Calculated properties

Crystal  Space group  System  Method  Remark  Result  experiment
iron nickel silicide Fe₃NiSi  P2₁3  +3.6% (001) biaxial strain, out-of-plane dimension fixed  DFT-PBEsol  -  net spin moment 1.43 μ_B/atom  -
indium gallium arsenide In₂GaAs₃  P3m1  -  r2SCAN+D4  -  mean atomic volume 26.3 Å3/atom  -
Ge1 O8 Si3  Pmmm  -  rSCAN  doubtful: it includes the strain energy of another functional's geometry  E_form -2.55 eV per atom  -
WSeTe  P-6m2  -  PBE+D3(BJ)  -  bulk modulus 54 GPa  -
Si1 Sn1  Fm-3m  -  DFT (r2SCAN)  doubtful: it includes the strain energy of another functional's geometry  E_form 0.44 eV per atom  -
NbVMn  Imma  -  MACE-MPA-0 (machine-learned potential)  -  lowest zone-centre optic mode frequency (negative when imaginary) 150.6 cm⁻¹  -
NbMo3S8  Pmm2  -  PBE+D3(BJ)  -  mean atomic volume 17.5 Å3/atom  -
4H-tin disulfide  -  -  DFT (LDA)  -  bulk modulus 42 GPa  SnS2 (P-3m1): bulk modulus = 27.9 GPa
Sn3Ge2  R-3m  on the lattice of Pb3Ge2  DFT (LDA)  -  mean density of states in a window of roughly ±0.2 eV centred on E_F 0.518 states/eV per atom  -
WCo₃PtNi₃ intermetallic  P-4m2  -  MACE-MPA-0 (machine-learned potential)  -  lowest zone-centre optic mode frequency (negative when imaginary) 98.99 cm⁻¹  -
cobalt nickel boride CoNiB₂  P4/mmm  -  PET-OMat-S (machine-learned potential)  -  C44 59.97 GPa; ν_H 0.415; v_L (polycrystal) 6.943 km/s; v_t (polycrystal) 2.651 km/s; Debye temperature from elastic constants 451.6 K  -
indium gallium aluminum phosphide In₂Ga₃AlP₆  P3m1  -  GFN1-xTB (tight binding)  -  C44 27.97 GPa; ν_H 0.295; theoretical Vickers hardness (H_v, empirical model) 5.124 GPa; v_L (polycrystal) 5.497 km/s; v_t (polycrystal) 2.965 km/s; Debye temperature from elastic constants 344.7 K  -
CuRhAl2  P4/mmm  at 12 GPa  DFT-PBEsol  -  mean atomic volume 12.3 Å3/atom  -
tantalum niobium nitride Ta₂NbN₃  P-6  (10-10) plane strained biaxially by -2%  DFT-PBE  -  mean atomic volume 11.2 Å3/atom  -
Al1 As1 Ga4 P4  Imm2  +1.6% (001) biaxial strain, out-of-plane dimension fixed  PET-OMat-S (machine-learned potential)  -  energy relative to the unstrained structure 5.563 meV/atom; average in-plane normal stress (+ tensile, − compressive) 2.507 GPa  -
C1 Ge2 Si1  P3m1  -  GFN1-xTB (tight binding)  -  mean atomic volume 18.8 Å3/atom  -
Heusler Ni₂MnSn  Fm-3m  (111) plane strained biaxially by +0.8%  DFT-PBEsol  -  net spin moment 0.99 μ_B/atom  unstrained Ni2MnSn (Fm-3m): saturation moment per atom = 1.012 μB (saturation magnetisation)
cadmium zinc telluride CdZnTe₂  R3m  -  DFT (LDA)  -  lowest zone-centre optic mode frequency (negative when imaginary) 32.46 cm⁻¹  -
Ga3 In1 Se3 Te1  P3m1  -  PET-OMat-S+D3(BJ) (machine-learned potential)  -  E_form -0.43 eV per atom  -
C2 Si1 Zr1  P3m1  -  DFT (LDA)  -  reciprocal of the direction-averaged inverse hole effective mass 2.086 mₑ  -
indium gallium selenide InGaSe₂  Pmn2₁  -  DFT-PBEsol  -  theoretical smallest direct gap 1.074 eV  -
Cr₃Mn₃Pt₂ intermetallic  P-6m2  -  MACE-MPA-0 (machine-learned potential)  -  mean atomic volume 13.2 Å3/atom  -
chromium manganese vanadium oxide CrMnV₂O₇  C2  -  DFT (LDA)  -  net spin moment 0.82 μ_B/atom  -
Fe₃PtNi₄ intermetallic  P4/mmm  -0.5% [001] uniaxial strain  DFT-PBEsol  -  mean transverse normal strain 0.198 %  -
C6 Pb1 Si5  P3m1  -  r2SCAN+D3(BJ)  doubtful: it includes the strain energy of another functional's geometry  E_form 0.08 eV per atom  -
titanium zirconium molybdenum silicide Ti₂ZrMoSi₄  Pm  -  DFT-PBEsol  doubtful: it includes the strain energy of another functional's geometry  E_form -0.72 eV per atom  -
platinum nickel silicide PtNi₃Si₄  Pm  (001) plane strained biaxially by -2.4%  TPSS  -  mean density of states in a window of roughly ±0.4 eV centred on E_F 0.298 states/eV per atom  -
B1 N3 Sc2  P3m1  -  DFT (r2SCAN)  -  reciprocal of the direction-averaged inverse hole effective mass 1.916 mₑ  -
RhCo  P-6m2  +0.5% biaxial strain in the (11-20) plane  DFT-PBE  -  theoretical band-gap energy 0.00 eV  -
InGa3O6  R-3  R-3 order with 50% unlike pairs  DFT-PBEsol  -  calculated density 6.668 g cm⁻³; mean NN distance 1.960 Å; unit cell dimension a 5.133 Å; unit-cell edge length c 27.50 Å  -
MoSeTe  -  sheet, -0.75% biaxial strain in its plane  CHGNet 0.3.0 (machine-learned potential)  -  energy relative to the unstrained structure 0.886 meV/atom; mean normal membrane stress (tension positive) -0.451 N/m  -
C2 Ca1 K2 O6  R-3m  (10-10) plane strained biaxially by -2%  DFT-PBEsol  -  low-frequency dielectric constant 6.8  -